- lithium hydroxide (No. 160): BLYP K$_{0}$ 44 GPa; vs experiment: LiOH (P4/nmm): bulk modulus 11.4 GPa (neutron powder diffraction)
- CdZrN$_{2}$ (No. 141): PET-MAD-S 1.6 (machine-learned potential) K$_{0}$ 174 GPa
- Li$_{2}$V$_{2}$SeTe$_{3}$ (No. 156), under 4 GPa: CHGNet 0.3.0 (machine-learned potential) K$_{0}$ 37 GPa
- tantalum monoboride (No. 62): PET-MAD-S 1.6 (machine-learned potential) K$_{0}$ 247 GPa; vs experiment: TaB (Cmcm): bulk modulus 302 GPa (compression measurement)
- Y5CoPd4 (P4/mmm): PET-OMat-S (machine-learned potential) K$_{0}$ 88 GPa
- Li2CdSiS2Se2 (C2): GGA-PBEsol K$_{0}$ 42 GPa
- orthorhombic LaInHgS₃ (Cmcm): GGA-PBEsol K$_{0}$ 30 GPa
- Mn$_{2}$RuZnC (No. 123): GGA-PBEsol (remark: not the ground state) K$_{0}$ 211 GPa
- TaMnNi$_{6}$ (No. 123): PET-OMat-S (machine-learned potential) K$_{0}$ 194 GPa
- VAl$_{2}$ (No. 139): r2SCAN meta-GGA (remark: not the ground state) K$_{0}$ 124 GPa
- Nb$_{3}$GaC$_{2}$ (No. 194): PET-OMAD-S (machine-learned potential) K$_{0}$ 188 GPa
- Al3NiPt (P3m1): r2SCAN meta-GGA K$_{0}$ 154 GPa
- VSiP (No. 129), constrained to the TaSiP lattice: r2SCAN meta-GGA K$_{0}$ 92 GPa
- ZnLuAlSeTe$_{3}$ (No. 1): MACE-MPA-0 (machine-learned potential) K$_{0}$ 26 GPa
- carbon dioxide (No. 136): r2SCAN+D3(BJ) K$_{0}$ 9 GPa; vs experiment: CO2 (I, Pa-3): bulk modulus 6.1 GPa
- Au$_{7}$AgPdSn$_{3}$ (No. 44): PET-OMat-S (machine-learned potential) K$_{0}$ 99 GPa